{"compound": "BaCo2B2", "space_group": "I4/mmm", "method": "r2SCAN", "mean atomic volume [A^3/atom]": 14.9}
{"compound": "Be5Te3Se2", "space_group": "I-4m2", "method": "r2SCAN", "mean atomic volume [A^3/atom]": 20.4}
{"compound": "Th3P4-type La3Te4", "method": "r2SCAN", "mean atomic volume [A^3/atom]": 32.7, "experimental value": "volume = 31.79 Å³/atom (diffraction)"}
{"compound": "Ag8Cd3ZrGe4Te12Se4", "space_group": "Cm", "method": "r2SCAN+rVV10", "mean atomic volume [A^3/atom]": 30.4}
{"compound": "Zr5Pb2C3", "space_group": "R-3m", "method": "r2SCAN", "mean atomic volume [A^3/atom]": 17.5}
{"compound": "CdSnP2 chalcopyrite", "method": "r2SCAN", "mean atomic volume [A^3/atom]": 25.5}
{"compound": "Ti3Al7", "space_group": "C2/m", "method": "r2SCAN", "mean atomic volume [A^3/atom]": 15.7}
{"compound": "La3AlTe6", "space_group": "Cmc2_1", "method": "HSE06", "mean atomic volume [A^3/atom]": 36.1}
{"compound": "Sn2P2S6", "space_group": "R-3", "method": "vdW-DF-cx", "mean atomic volume [A^3/atom]": 23.7, "experimental value": "Sn2P2S6 (P21/c): volume = 22.66 Å³/atom (diffraction)"}
{"compound": "Sr2ScO3", "space_group": "Immm", "method": "r2SCAN", "mean atomic volume [A^3/atom]": 14.7}
{"compound": "NiRhGe", "space_group": "Pnma", "method": "r2SCAN", "mean atomic volume [A^3/atom]": 12.8}
{"compound": "KBa2Pt", "space_group": "P-3m1", "method": "r2SCAN+rVV10", "mean atomic volume [A^3/atom]": 51.5}
{"compound": "TiGe", "space_group": "Pnma", "method": "r2SCAN", "mean atomic volume [A^3/atom]": 16.0}
{"compound": "Ca3Hf2O7", "space_group": "Ccce", "method": "r2SCAN+rVV10", "mean atomic volume [A^3/atom]": 13.3}
{"compound": "Rb4OI", "space_group": "P4/nmm", "method": "r2SCAN+rVV10", "mean atomic volume [A^3/atom]": 44.8}
{"compound": "NaBa2O", "space_group": "Cmme", "method": "r2SCAN", "mean atomic volume [A^3/atom]": 45.4}
{"compound": "Sn2Ta2O7", "space_group": "Fd-3m", "method": "r2SCAN", "mean atomic volume [A^3/atom]": 13.7, "experimental value": "volume = 13.08 Å³/atom (diffraction)"}
{"compound": "monoclinic YNbO4", "method": "r2SCAN+rVV10", "mean atomic volume [A^3/atom]": 12.2, "experimental value": "volume = 12.36 Å³/atom (diffraction)"}
{"compound": "SrHf4N6", "space_group": "Cmcm", "method": "r2SCANh", "mean atomic volume [A^3/atom]": 13.0}
{"compound": "ZrNbTe4", "space_group": "C2/m", "method": "r2SCAN+D4", "mean atomic volume [A^3/atom]": 29.2}
{"compound": "Sr3PbI8", "space_group": "P6_3mc", "method": "r2SCAN", "mean atomic volume [A^3/atom]": 48.7}
{"compound": "Cd4Te2SeS", "space_group": "I-42m", "method": "r2SCAN+rVV10", "mean atomic volume [A^3/atom]": 30.4}
{"compound": "Dy2Sc3S6", "space_group": "C2/m", "method": "r2SCAN", "mean atomic volume [A^3/atom]": 20.6}
{"compound": "V7Ga", "space_group": "I4/mmm", "system": "no spin", "method": "r2SCAN", "mean atomic volume [A^3/atom]": 13.4}
{"compound": "Cd3Ta2O8", "space_group": "C2/c", "method": "r2SCAN", "mean atomic volume [A^3/atom]": 13.8}
{"compound": "Y7WSi8O28", "space_group": "P1", "method": "r2SCAN0", "mean atomic volume [A^3/atom]": 12.5}
{"compound": "LaTiGe", "space_group": "P4/nmm", "method": "r2SCAN", "mean atomic volume [A^3/atom]": 23.9}
{"compound": "VSb2", "space_group": "I4/mcm", "method": "r2SCAN", "mean atomic volume [A^3/atom]": 21.4, "experimental value": "volume = 20.18 Å³/atom (293 K, diffraction)"}
{"compound": "Hf6CN2", "space_group": "P-31m", "method": "r2SCAN", "mean atomic volume [A^3/atom]": 15.8}
{"compound": "Mg3SeS2", "space_group": "P-3m1", "method": "HSE06", "mean atomic volume [A^3/atom]": 18.5}
{"compound": "MnFe3Ni6", "space_group": "P2_1/m", "method": "r2SCAN", "mean atomic volume [A^3/atom]": 11.2}
{"compound": "AgSn4Se8", "space_group": "R-3m", "method": "r2SCAN+rVV10", "mean atomic volume [A^3/atom]": 25.9}